Within SevenNet-l3i5 (machine-learned potential), NbAl2 in P6/mmm, No. 191 is found to have a volume of 16 Å³/atom.
ZnGeN2 (zinc germanium nitride) in R3m, No. 160 (under 15 GPa pressure) was studied in PBEsol, where its volume equals 11 Å³/atom. In the lab, ZnGeN2 (Pna21) at ambient pressure shows a volume of 11.40 Å³/atom (diffraction).
Within PET-OMat-S+D3(BJ) (machine-learned potential), Cd5SeTe4 in I-4 (+4.5% uniaxial strain along [110]) is found to have a volume of 34 Å³/atom.
willemite-II Si3N4 in I-43d (+3% uniaxial strain along [001]) was studied in GFN1-xTB (tight binding), where its volume equals 11 Å³/atom. In the lab, unstrained Si3N4 (P63/m) shows a volume of 10.39 Å³/atom (150 K, diffraction).
Sn in Pm-3m was studied in PBE, where its volume equals 29 Å³/atom. In the lab, Sn (I41/amd) shows a volume of 27.06 Å³/atom (298 K, diffraction).
Within r2SCAN, Sr2ZrTiO6 in I4/m (-2.25% uniaxial strain along [110]) is found to have a volume of 13 Å³/atom.
Within CHGNet 0.3.0 (machine-learned potential), wurtzite InAs in P63mc is found to have a volume of 30 Å³/atom. Measurements on InAs (F-43m) find a volume of 27.79 Å³/atom (diffraction).
Cd2OTe in P3m1, No. 156 (under 1 GPa pressure) was studied in PET-OMat-S (machine-learned potential), where its volume equals 25 Å³/atom.
Ag2Ga in P-62m (at 3 GPa) was studied in LDA, where its volume equals 16 Å³/atom.
Within r2SCAN, NiSi2 (nickel disilicide) in Fm-3m, No. 225 is found to have a volume of 13 Å³/atom. As measured, it has a volume of 13.17 Å³/atom (diffraction).
fcc calcium (under 8 GPa pressure) was studied in MEAM (force field), where its volume equals 34 Å³/atom. Experimentally, Ca (Fm-3m) at ambient pressure has a volume of 43.93 Å³/atom (298 K, diffraction).
InNaSe2 in R-3m, No. 166 (uniaxial strain ε = +2.4% along [1-100]) was studied in PET-OMat-S+D3(BJ) (machine-learned potential), where its volume equals 24 Å³/atom. Experimentally, unstrained InNaSe2 (R-3m) has a volume of 23.79 Å³/atom (diffraction).
SrSnO3 (strontium stannate) in Imma, No. 74 (uniaxial strain ε = +0.8% along [100]) was studied in PET-OMat-S (machine-learned potential), where its volume equals 14 Å³/atom. In experiments on unstrained SrSnO3 (Pnma), the volume is 13.13 Å³/atom (diffraction).
Cu2NiCo in Pmm2, No. 25 (uniaxial strain ε = +0.5% along [001]) was studied in PBE, where its volume equals 12 Å³/atom.
Within PBE, TiNbN2 in R-3m is found to have a volume of 10 Å³/atom.
Zr2CaPbO6 in P4/mmm, No. 123 was studied in LDA, where its volume equals 14 Å³/atom.
Eu4OBr6 in P63mc, No. 186 was studied in PBE+U, where its volume equals 30 Å³/atom. As measured, it has a volume of 28.51 Å³/atom (diffraction).
FeBa2HgO4 in P4/mmm, No. 123 was studied in PBEsol, where its volume equals 18 Å³/atom.
In2SbAs in P-4m2, No. 115 (uniaxial strain ε = +3% along [001]) was studied in PBE, where its volume equals 33 Å³/atom.
Within PBEsol, Pt8In2Te in P4/mmm is found to have a volume of 17 Å³/atom.
Within PBEsol, R-Nb2O5 in C2/m (-1% uniaxial strain along [100]) is found to have a volume of 14 Å³/atom. Experiment gives unstrained Nb2O5 (C2/m) a volume of 14.64 Å³/atom (diffraction).
Within MACE-MPA-0+D3(BJ) (machine-learned potential), GaKSiO4 in P63, No. 173 is found to have a volume of 15 Å³/atom.
beta-AuTi3 (-0.8% isotropic strain within the (001) plane) was studied in PET-MAD-S 1.6 (machine-learned potential), where its volume equals 16 Å³/atom. Experiment gives unstrained AuTi3 (Pm-3n) a volume of 16.54 Å³/atom (diffraction).
Within PBE, wurtzite zinc selenide in P63mc, No. 186 (+1.5% isotropic strain within the (0001) plane) is found to have a volume of 25 Å³/atom. In experiments on unstrained ZnSe (P63mc), the volume is 22.39 Å³/atom (diffraction).